{"formula": "Zn6TiO8", "sg": "Fm-3m, #225", "xc": "rigid-ion Morse (force field)", "lowest zone-center optical phonon frequency (negative if imaginary) [cm^-1]": 94.15}
{"formula": "SnHgS2", "sg": "R3m, #160", "xc": "DFT (PBEsol)", "remark": "doubtful", "average electron effective mass [m0]": 0.16}
{"formula": "monoclinic SiAs", "sg": "C2/m, #12", "case": "pressurized to 1.5 GPa", "lab value": "SiAs (C2/m) at ambient pressure: band gap = 1.45 eV (powder, diffuse reflectance)", "xc": "DD-PBE0", "computed VBM–CBM gap [eV]": 1.1}
{"formula": "CuSeO3", "sg": "P-1, #2", "xc": "r2SCAN+D3(BJ)", "remark": "not the ground state; without LO-TO splitting", "maximum zone-center phonon frequency (no LO-TO splitting) [cm^-1]": 806}
{"formula": "Zr2GaN", "sg": "R-3m", "xc": "hybrid DFT (HSE06)", "lowest zone-center optical phonon frequency (negative if imaginary) [cm^-1]": 122.3}
{"formula": "AlB4N5", "sg": "I-4m2, #119", "xc": "GFN1-xTB (tight binding)", "lowest zone-center optical phonon frequency (negative if imaginary) [cm^-1]": 217.2}
{"formula": "Bi2Sc2AlN5", "sg": "R3m, #160", "xc": "BEEF-vdW", "average DOS within approximately ±0.2 eV of the Fermi level [states/eV per atom]": 0.160}
{"formula": "Zr2AuAg", "sg": "Pmm2, #25", "case": "with the lattice vectors of Zr2AuZn", "xc": "DFT (PBEsol)", "electron-phonon coupling constant λ": 0.713, "electron mean free path λ (300 K) [nm]": 2.892}
{"formula": "Ti3In5", "sg": "Pmmm, #47", "xc": "MACE-MPA-0 (machine-learned potential)", "atomic volume [Å³/atom]": 20}
{"formula": "MnMo3S8", "sg": "R-3m", "xc": "r2SCAN+rVV10", "mass per unit volume [g cm⁻³]": 4.511, "mean nearest-neighbour (NN) spacing [Å]": 2.379, "cell length a [Å]": 6.517, "lattice parameter c [Å]": 18.00, "average distance d_avg from Mn to the 6 nearest atoms [Å]": 2.353, "average distance d_avg from Mo to the 6 nearest atoms [Å]": 2.415}
{"formula": "LaPd4Cu", "sg": "Cmmm, #65", "xc": "DFT (r2SCAN)", "computed VBM–CBM gap [eV]": 0.0}
{"formula": "diamond (C)", "case": "-1.2% (110) biaxial strain", "xc": "DFT (LDA)", "elastic strain energy [meV per atom]": 6.834, "average in-plane stress (σxx + σyy)/2 (tensile > 0) [GPa]": -16.37}
{"formula": "FePO", "sg": "P21/c, #14", "xc": "DFT (PBEsol)", "remark": "without LO-TO splitting", "maximum zone-center phonon frequency (no LO-TO splitting) [cm^-1]": 639}
{"formula": "Rb2LiYF6", "sg": "Fm-3m", "xc": "TASK", "computed VBM–CBM gap [eV]": 10.1}
{"formula": "H4SnNBr3", "sg": "R3, #146", "xc": "GAM", "bulk modulus [GPa]": 11}
{"formula": "Li2HfBr2I4", "sg": "C2/m, #12", "xc": "hybrid DFT (HSE06)", "computed VBM–CBM gap [eV]": 3.2}
{"formula": "ordered Ga0.4Al0.6P", "sg": "I-4m2, #119", "case": "pressurized to 3 GPa", "xc": "hybrid DFT (HSE06)", "remark": "without LO-TO splitting", "maximum zone-center phonon frequency (no LO-TO splitting) [cm^-1]": 496}
{"formula": "K2LiOCl", "sg": "P4/mmm, #123", "xc": "DFT (r2SCAN)", "mass per unit volume [g cm⁻³]": 2.143, "mean nearest-neighbour (NN) spacing [Å]": 2.458, "cell length a [Å]": 5.372, "lattice parameter c [Å]": 3.667, "average distance from the K site to its 2 nearest neighbors [Å]": 2.686}
{"formula": "CaMoAsO6", "sg": "P312, #149", "case": "with the lattice vectors of BaMoAsO6", "xc": "hybrid DFT (HSE06)", "lowest zone-center optical phonon frequency (negative if imaginary) [cm^-1]": -69.68}
{"formula": "MgZr2Au", "sg": "P4mm, #99", "case": "with the lattice vectors of MgZr2Rh", "xc": "WC", "average DOS within approximately ±0.2 eV of the Fermi level [states/eV per atom]": 0.575, "⟨vF⟩ [10⁵ m/s]": 4.068}
{"formula": "SrIrGe2", "sg": "R-3m, #166", "case": "+1.5% (0001) biaxial strain", "xc": "DFT (PBEsol)", "cell length a [Å]": 4.235, "lattice parameter c [Å]": 16.20, "mass per unit volume [g cm⁻³]": 8.418, "mean nearest-neighbour (NN) spacing [Å]": 2.700, "minimum first-shell distance around Sr [Å]": 3.125, "distance from Sr to its farthest first-shell neighbor [Å]": 3.125}
{"formula": "GdOH", "sg": "P4/nmm, #129", "xc": "hybrid DFT (HSE06)", "heat of formation [eV atom⁻¹]": -2.3}
{"formula": "YSc3S8", "sg": "P1, #1", "xc": "vdW-DF-C09", "computed VBM–CBM gap [eV]": 1.4}
{"formula": "KTiF5", "sg": "Immm, #71", "xc": "BLYP+U", "bulk modulus [GPa]": 27}